[r2SCAN] C₂TaTi (P6₃/mmc): formation energy = -0.80 eV/atom
[Boltzmann equation in PET-MAD, on a structure that the potential relaxed and DFT didn't] Al₂As₃Ga (P3m1), temperature: 300: mean lattice thermal conductivity at 300 K by the Boltzmann equation in a learned potential = 42.71 W/(m K), lattice thermal conductivity in its best direction at 300 K by the Boltzmann equation in a learned potential = 45.98 W/(m K), lattice thermal conductivity in its worst direction at 300 K by the Boltzmann equation in a learned potential = 36.17 W/(m K), ratio of the best direction's lattice thermal conductivity to the worst's at 300 K by the Boltzmann equation in a learned potential = 1.27, mean lattice thermal conductivity with one isotope of each element at 300 K by the Boltzmann equation in a learned potential = 43.27 W/(m K), mean width of the phonons, as a share of their frequency, at 300 K by the Boltzmann equation in a learned potential = 0.35 %
[HSE06] KO₃V (Pbcm): calculated band gap = 4.62 eV [experimental value: band gap = 3.1 eV (powder, 295 K, diffuse reflectance)]
[r2SCAN+rVV10] Hg₈Mo₃O₁₃ (P1̄): bulk modulus = 51 GPa
[Boltzmann equation in PET-MAD, on a structure that the potential relaxed and DFT didn't] BeSe₄Zn₃ (P4̄3m), temperature: 300: mean lattice thermal conductivity at 300 K by the Boltzmann equation in a learned potential = 17.91 W/(m K), lattice thermal conductivity in its best direction at 300 K by the Boltzmann equation in a learned potential = 17.91 W/(m K), lattice thermal conductivity in its worst direction at 300 K by the Boltzmann equation in a learned potential = 17.91 W/(m K), ratio of the best direction's lattice thermal conductivity to the worst's at 300 K by the Boltzmann equation in a learned potential = 1.00, mean lattice thermal conductivity with one isotope of each element at 300 K by the Boltzmann equation in a learned potential = 19.36 W/(m K), mean width of the phonons, as a share of their frequency, at 300 K by the Boltzmann equation in a learned potential = 0.63 %
[r2SCAN] AsSiTa (P4/nmm): root-mean-square Fermi velocity = 4.45 10⁵ m/s, plasma frequency along a = 2.59 eV, plasma frequency along b = 2.59 eV, plasma frequency along c = 3.05 eV
[rev-vdW-DF2] AuBiPb₂S₅Sr (Cm): density = 6.75 g/cm³
[r2SCAN] CoFe₂SSe₂ (Pmmn): density = 4.78 g/cm³, energy above competing phases = 24 meV/atom, cohesive energy = 4.10 eV/atom
[r2SCAN+rVV10] Ru3In2Sb5 (I4/mmm): volume = 20.6 Å³/atom
[r2SCAN+rVV10] InPd (P2₁3): plasma frequency along a = 5.37 eV, plasma frequency along b = 5.37 eV, plasma frequency along c = 5.37 eV, highest plasma frequency of any direction = 5.37 eV
[r2SCAN] MgBeMn2Al4Mo3O16 (P3m1), temperature: 300: share of the heat-carrying phonons' scattering that is by four-phonon collisions at 300 K by the Boltzmann equation in r2SCAN = 3.7 %, free path beyond which half of the heat is carried at 300 K by the Boltzmann equation in r2SCAN = 103.1 nm
[r2SCAN] In₃O (I4/mmm): density = 6.63 g/cm³, cohesive energy = 3.26 eV/atom, states at Fermi level = 0.26 per eV per atom
[r2SCAN] RbPd2P2 (C2/c): volume = 23.6 Å³/atom
[r2SCAN] Al₄Fe₁₇Ga₄V₇ (I4mm): magnetic moment = 0.00 μB/atom
[r2SCAN+rVV10] GeInP (Pmn2₁): formation energy = -0.21 eV/atom
[DD-RSH-CAM with spin-orbit coupling] Cl₆SnTi (R3): calculated excess of the least direct gap over the band gap by DD-RSH-CAM = 0.12 eV
[HSE06] NdOSi₃ (P3̄m1) (remark: 4f levels left out): calculated band gap = 1.07 eV
[Boltzmann equation in r2SCAN+rVV10] AgBaP (P6₃/mmc): share of the lattice thermal conductivity that is tunnelling between modes at 300 K by the Boltzmann equation in r2SCAN = 2.00 %, ratio of the best direction's lattice thermal conductivity to the worst's at 300 K by the Boltzmann equation in r2SCAN = 1.02, lattice thermal conductivity in its worst direction at 300 K by the Boltzmann equation in r2SCAN = 4.26 W/(m K), mean width of the phonons, as a share of their frequency, at 300 K by the Boltzmann equation in r2SCAN = 1.30 %, mean lattice thermal conductivity in r2SCAN with dispersion forces at 300 K = 4.3 W/(m K)
[Boltzmann equation in PET-MAD, on a structure that the potential relaxed and DFT didn't, with Al's mass set to 69.7] KAlSi7P2 (P21/m), temperature: 300, mass of: Al, mass: 69.7: share of the lattice thermal conductivity that is tunnelling between modes at 300 K by the Boltzmann equation in a learned potential, with one element's mass changed = 2.18 %, share of the heat-carrying phonons' scattering that is by four-phonon collisions at 300 K by the Boltzmann equation in a learned potential, with one element's mass changed = 9.3 %, free path beyond which half of the heat is carried at 300 K by the Boltzmann equation in a learned potential, with one element's mass changed = 37.1 nm, lattice thermal conductivity along a at 300 K by the Boltzmann equation in a learned potential, with one element's mass changed = 12.24 W/(m K), lattice thermal conductivity along b at 300 K by the Boltzmann equation in a learned potential, with one element's mass changed = 16.74 W/(m K), lattice thermal conductivity along c at 300 K by the Boltzmann equation in a learned potential, with one element's mass changed = 4.50 W/(m K)
[AMSET (r2SCAN's bands fitted to HSE06's, with spin-orbit coupling)] ordered In₀.₅Ga₁.₅O₃ (R3̄), temperature: 300, bands: hse06, carriers: electrons, doping: 19: Seebeck coefficient with 10¹⁹ electrons per cm³ at 300 K by AMSET = -105 μV/K, peak power factor with electrons at 300 K by AMSET = 3.9 μW/(cm K²), peak power factor with electrons at 300 K by AMSET along the best axis = 3.9 μW/(cm K²), ratio of the best axis's peak power factor with electrons at 300 K by AMSET to the worst axis's at that doping = 1.0, peak figure of merit with electrons at 300 K for an assumed lattice = 0.11
[r2SCAN] AsPt₆S₁₁ (P2/m): bulk modulus = 33 GPa
[HSE06] I₅Nb₃Te₃Ti (Cm): calculated band gap = 1.06 eV
[r2SCAN+U] Zn4MnO5 (I-4m2): bulk modulus = 143 GPa
[r2SCAN+rVV10] O₆PbSrTi₂ (I4mm): formation energy = -3.06 eV/atom
[r2SCAN] Au₄CaZn₂ (I4/mmm), (111) surface plane (remark: perhaps lowered by a distortion): surface energy = 0.88 J/m2
[r2SCAN+U] CaMnO3 (R-3): volume = 11.5 Å³/atom
[r2SCAN] BiSnTe (Imm2): formation energy = -0.12 eV/atom
[Boltzmann equation in PET-MAD, on a structure that the potential relaxed and DFT didn't] CuO₄Pd₃ (Pnnm), temperature: 300: mean lattice thermal conductivity at 300 K by the Boltzmann equation in a learned potential = 35.98 W/(m K), lattice thermal conductivity in its best direction at 300 K by the Boltzmann equation in a learned potential = 40.11 W/(m K), lattice thermal conductivity in its worst direction at 300 K by the Boltzmann equation in a learned potential = 32.44 W/(m K), ratio of the best direction's lattice thermal conductivity to the worst's at 300 K by the Boltzmann equation in a learned potential = 1.24, mean lattice thermal conductivity with one isotope of each element at 300 K by the Boltzmann equation in a learned potential = 38.24 W/(m K), mean width of the phonons, as a share of their frequency, at 300 K by the Boltzmann equation in a learned potential = 0.70 %
[r2SCAN+rVV10] La₂SeSn (P4/mmm): formation energy = -1.60 eV/atom
[r2SCAN+U] CuF₂O₂Sr₂ (I4/mmm): bulk modulus = 102 GPa
[r2SCAN+rVV10] NO2F (C2/c), (021) surface: surface energy = 0.11 J/m2
[r2SCAN+rVV10] AgScS2 (P3m1): formation energy = -1.43 eV/atom